Computed values

At the DFT (PBE) level, trigonal Cd2AsBr in P3m1, no. 156 shows a cell volume per atom of 33.3 Å^3/atom. According to r2SCAN+rVV10, hexagonal MoReS4 in P-6m2, no. 187 (at 2 GPa) has a DOS near EF (about ±0.2 eV) of 0.503 states/eV per atom. At the DFT (PBE) level, trigonal Cd2SSe in P3m1, no. 156 shows a cell volume per atom of 27.9 Å^3/atom. At the PET-MAD-S 1.6 (machine-learned potential) level, rhombohedral CdZnSeTe in R3m, no. 160 (uniaxial [1-100] strain of +0.5%) shows an E_strained − E_unstrained of 0.087 meV/atom and a uniaxial stress (tension positive) of 0.240 GPa. According to HSE06 hybrid DFT, trigonal Cd4SSeTe2 in P3m1, no. 156 (P3m1-type order, 40% pairs of dissimilar atoms) (remark: doubtful: it includes the strain energy of another functional's geometry) has an energy measured from that of the P3m1 ordering with an unlike-pair fraction of 20% of 2.587 meV/atom. According to DFT-LDA, Mn6Cd2CN in P4/mmm has a magnetic moment of 1.54 Bohr magnetons per atom. According to DFT (PBEsol), monoclinic NaCrSe2 in C2/m, no. 12 (remark: not the ground state) has a magnetic moment of 0.00 Bohr magnetons per atom. Experimentally, NaCrSe2 (R-3m) has a saturation moment per atom of 0.75 μB (single crystal, in a saturating field, 2 K, SQUID magnetometry). At the DFT (PBEsol) level, tetragonal Cu2HgSiSe4 in I-4, no. 82 (at 2 GPa) shows a cell volume per atom of 21.5 Å^3/atom.